DFT results

crystal, symmetry, measured, theory, mean atomic volume [Å³ per atom]
FeNi7N, Pmma, -, r2SCAN meta-GGA, 10.4
cobalt monophosphide (CoP), "Pbca, no. 61", CoP (Pnma): volume 11.66 Å³/atom (diffraction), r2SCAN meta-GGA, 11.9
Ga4ZnNi4Co3, "P-3m1, no. 164", -, r2SCAN meta-GGA, 11.8
Os6Th2Ba2NaSi6, "I4/mmm, no. 139", -, r2SCAN meta-GGA, 22.3